Rb$_{6}$Na$_{4}$Cu$_{2}$BiSb$_{3}$ (space group R$\bar{3}$m)
functional: r²SCAN+rVV10
crystallographic density D$_{x}$: 4.13 g/cm3
decomposition energy (negative if stable): 24 meV atom⁻¹
E$_{coh}$ per atom: 2.24 eV atom⁻¹

Fe3Si (space group P63/mmc)
functional: DFT-r2SCAN
shear modulus μ: 60 GPa
Young's modulus E: 160 GPa
expt.: Fe3Si (Fm-3m): shear modulus 88 GPa (experimental value quoted from Rausch and Kayser), Young's modulus 203.07 GPa